First-principles data

Within PET-OMat-S (machine-learned potential), MgCu2SiS4 (Pmn21) is found to have a cell volume per atom of 19 Å3/atom. Experiment gives it a volume of 18.83 Å³/atom (293 K, diffraction).

Hf2GeO6 (P-3m1) was studied in AM05, where its calculated minimum direct energy gap equals 2.261 eV.

Within MACE-MPA-0 (machine-learned potential), hexagonal ThIrAl (P6̄2m) is found to have an E_f of -1.0 eV per atom.

anatase titania (I4₁/amd) (at 4.5 GPa) was studied in PBE0, where its calculated minimum direct energy gap equals 4.692 eV. In the lab, TiO2 (anatase, I41/amd) at ambient pressure shows a smallest direct gap of 3.5 eV.

tetragonal SnSiGe₂ (P4̄m2) (+1.2% uniaxial strain along [001]) was studied in hybrid DFT (HSE06), where its calculated bandgap equals 0.4 eV.

Within DFT (PBEsol), W3Nb3PtAg (Pmmm) is found to have a wavenumber of the lowest-lying optical phonon at the Brillouin zone centre (negative if imaginary) of 35.74 cm-1.

trigonal SnSi₅C₆ (P3m1) (-3% uniaxial strain along [1-100]) was studied in GFN1-xTB (tight binding), where its cell volume per atom equals 11 Å3/atom.

tetragonal K₂TaVO₆ (P4mm) was studied in DFT (PBE) (remark: doubtful), where its DOS near EF (about ±0.2 eV) equals 0.036 states/eV per atom.

bcc niobium metal (-0.75% biaxial strain in the (001) plane) was studied in DFT (PBEsol), where its cell volume per atom equals 17 Å3/atom. In the lab, unstrained Nb (Im-3m) shows a volume of 17.98 Å³/atom (diffraction).

monoclinic Cr₂TiS₄ (C2/m) (-1% uniaxial strain along [001]) was studied in DFT (PBEsol), where its d_max from S to its first coordination shell equals 2.454 Å and its average transverse strain equals 0.261 %.

hexagonal SrMg₄Zr (P6̄m2) was studied in SevenNet-l3i5 (machine-learned potential) (remark: without LO-TO splitting), where its ω_max(Γ) equals 317 cm-1.

Within DFT (r2SCAN), cubic Ba₂HfRuO₆ (Fm3̄m) is found to have a lattice constant a of 8.161 Å, a mass per unit volume of 7.945 g/cc, a ⟨dNN⟩ of 2.192 Å, a shortest bond length from Hf to its first coordination sphere of 2.070 Å and a d_max from Hf to its first coordination shell of 2.070 Å.

AlB2-type titanium diboride (at 16 GPa) was studied in DFT (r2SCAN), where its DOS near EF (about ±0.2 eV) equals 0.118 states/eV per atom.

trigonal HgCdSe₂ (P3m1) was studied in DFT (PBE), where its E_f equals -0.5 eV per atom.

Within rigid-ion Morse (force field), rhombohedral MgZnO₂ (R3m) (-0.8% biaxial strain in the (0001) plane) is found to have a cell volume per atom of 12 Å3/atom.

Within DFT (PBE), Na3BiSe3 (P213) (at 1 GPa) is found to have a cell volume per atom of 25 Å3/atom.

trigonal Ge₂SbAlSe₅ (P3m1) was studied in DFT-LDA, where its cell volume per atom equals 22 Å3/atom.

Within DFT (r2SCAN), orthorhombic Pb₃CdTe₄ (Imma) (remark: doubtful: the gap is so narrow that the bands may be inverted) is found to have an electron effective mass m* of 0.16 m₀.

Ho6Co2In (Immm) was studied in DFT (PBE) (remark: 4f levels left out), where its calculated band gap on the k-point mesh, which may exceed the true gap (0 if below 0.1 eV) equals 0.00 eV.

Within revPBE+D3(BJ), trigonal SrBa₂F₆ (P3̄m1) is found to have an E_f of -3.9 eV per atom.

tetragonal GeSi₅N₈ (I4̄) was studied in DFT-LDA, where its calculated minimum direct energy gap equals 3.858 eV.

Within r2SCAN+rVV10, hexagonal GaLuO₃ (P6₃/mmc) is found to have a cell volume per atom of 13 Å3/atom.

trigonal LaLuAl₂O₆ (P3̄m1) was studied in SevenNet-l3i5 (machine-learned potential), where its E_f equals -3.2 eV per atom.

Within DFT (PBEsol), rhombohedral ScAlN₂ (R3̄m) (+1% uniaxial strain along [11-20]) is found to have a cell volume per atom of 10 Å3/atom.

Within DFT (r2SCAN), cubic ZnSc (Pm3̄m) (on the lattice of ZnEr) is found to have a calculated bandgap of 0.0 eV.

tetragonal Ca₂TiMnO₆ (P4/mmm) was studied in HSE03 (remark: not the ground state), where its magnetization M equals 0.3 μ_B/atom.

Within DFT (PBEsol), vysotskite (palladium(II) sulfide) (P4₂/m) is found to have a calculated bandgap of 0.0 eV. Measurements on PdS (P42/m) find a band gap of 1.6 eV (approximate, n-type).

Within DFT (PBEsol), half-Heusler TiCoAs is found to have a calculated bandgap of 1.3 eV.

ZnHg2STe2 (P3m1) was studied in DFT (PBEsol), where its bulk modulus equals 49 GPa.

hexagonal manganese(II) telluride (P6₃/mmc) (+3.38% shear strain between [0001] and [11-20]) was studied in DFT (PBEsol), where its magnetization M equals 0.0 μ_B/atom.

Within r2SCAN+rVV10, orthorhombic chromium monoboride (-1% uniaxial strain along [010]) is found to have a cell volume per atom of 8 Å3/atom. In the lab, unstrained CrB (Cmcm) shows a volume of 8.55 Å³/atom (diffraction).

Within DFT-LDA, Sb2Te3 (R-3m) (+3% biaxial strain in the (0001) plane, other dimensions held) is found to have a wavenumber of the lowest-lying optical phonon at the Brillouin zone centre (negative if imaginary) of 47.73 cm-1.